Simulation summary

formula & space group & system & theory & remark & calculated E$_{g}$ (direct) [eV] & experimental value \\
\hline
Ruddlesden-Popper Sr2TiO4 & I4/mmm & +2% biaxial strain in the (110) plane & PW91 & - & 2.107 & - \\
ordered Hg$_{0.5}$Zn$_{0.5}$Te & No. 115 & uniaxial strain ε = -3% along [001] & mBJ & - & 0.956 & - \\
wurtzite CdS & - & +2% (10$\bar{1}$0) biaxial strain, out-of-plane dimension fixed & vdW-DF-cx & - & 1.079 & unstrained CdS (P63mc): band gap 2.42 eV \\
ordered Si$_{0.5}$Ge$_{0.5}$ & No. 51 & - & rSCAN & - & 0.805 & - \\
wurtzite InAs & P63mc & -3% biaxial strain in the (0001) plane & hybrid DFT (HSE06) & - & 0.519 & InAs (wurtzite, P63mc): band gap 0.44 eV (nanostructure, 300 K, polarized photocurrent spectroscopy) \\
Ge1 Se6 Si1 Sn1 & No. 3 & (100)-plane biaxial strain: -0.8% & HSE06@PBE & - & 1.058 & - \\
Ca1 H1 Li1 O4 Si1 & No. 4 & - & rSCAN & - & 5.926 & - \\
Al1 B1 In2 N4 & No. 82 & - & hybrid DFT (HSE06) & - & 2.646 & - \\
Pb6SeTe5 & P2/m & +3% shear strain between [100] and [001] & DFT-PBEsol & - & 0.421 & - \\
Bi3SbSe6 & - & sheet & hybrid DFT (HSE06) & - & 1.566 & - \\
Cu2 S1 Se3 Sn1 Zn1 & No. 8 & - & DFT (r2SCAN) & doubtful: the gap is so narrow that the bands may be crossed or inverted & 0.042 & Cu2ZnSn(S0.25Se0.75)4 (alloy, kesterite, I-4): optical gap 1.1 eV (film, solar cell absorber, S/(S+Se) ratio by EDS, external quantum efficiency) \\
LiMgN & Pnma & -4.5% biaxial strain in the (100) plane, other dimensions held & PBE0@PBE & - & 4.087 & unstrained LiMgN (alloy, Fm-3m): band gap 3.3 eV \\
Br1 Cl2 Na3 & No. 187 & (0001)-plane biaxial strain: +3% & HSE06+D3(BJ) & - & 5.231 & - \\
ordered PbHf$_{0.5}$Ti$_{0.5}$O$_{3}$ & No. 123 & - & DFT-PBE & - & 1.708 & - \\
SnSe2O6 & Pa-3 & -0.75% uniaxial strain along [001] & HSE06@PBE & - & 4.733 & - \\
ordered SnZr$_{0.5}$Ti$_{0.5}$O$_{3}$ & No. 99 & - & DFT-PBE & - & 2.413 & - \\
Hf1 S1 Se1 & No. 156 & uniaxial strain ε = +1.5% along [0001] & PBE0@PBE & - & 3.197 & - \\
tetragonal perovskite PbTiO$_{3}$ & - & +1.5% (001) biaxial strain, out-of-plane dimension fixed & DFT-PBEsol & - & 2.167 & - \\
SnSb2Te4 & - & sheet, +1.5% uniaxial strain in its plane, at right angles to a shortest lattice vector & PBE0@PBE & - & 1.413 & - \\
ordered Ba$_{0.5}$Sr$_{0.5}$ZrO$_{3}$ & No. 123 & -2.4% (110) biaxial strain, out-of-plane dimension fixed & HSE06@PBE & - & 5.343 & - \\
O3 Pb1 Zr1 & No. 38 & (001)-plane biaxial strain: +2.4% & DFT-PBEsol & - & 2.767 & - \\
wurtzite GaAs & No. 186 & - & GW (G0W0@PBE) & - & 0.838 & GaAs (zincblende, F-43m): band gap 1.43 eV \\
MgCdZnSe3 & P3m1 & - & GW (G0W0@PBEsol) & - & 1.846 & - \\
K2 O4 W1 & No. 12 & 6 GPa & DFT-PBE & - & 5.189 & - \\
ordered Sr$_{0.5}$Ca$_{0.5}$Zr$_{0.5}$Ti$_{0.5}$O$_{3}$ & No. 82 & - & rev-vdW-DF2 & - & 2.951 & - \\
ordered In$_{0.5}$Ga$_{0.5}$Te & - & ultrathin sheet & hybrid DFT (HSE06) & - & 2.014 & - \\
Bi1 Ca1 Li1 & No. 129 & - & hybrid DFT (HSE06) & - & 1.337 & - \\
WMoSe4 & - & sheet, +4.5% biaxial strain in its plane & HSE06@PBE & - & 1.673 & - \\
Al1 N7 Sc6 & No. 12 & - & hybrid DFT (HSE06) & - & 1.778 & - \\
C1 F5 Y3 & No. 189 & - & GW (G0W0@PBE) & - & 2.373 & - \\
B3 BeSe & - & shear strain of +1.5% between the [110] and [001] directions & r²SCANh & - & 5.641 & unstrained BeSe (zincblende, F-43m): smallest direct gap 5.5 eV (direct gap at zone centre) \\
wurtzite BeO & - & - & DFT (r2SCAN) & - & 8.498 & band gap 10.6 eV \\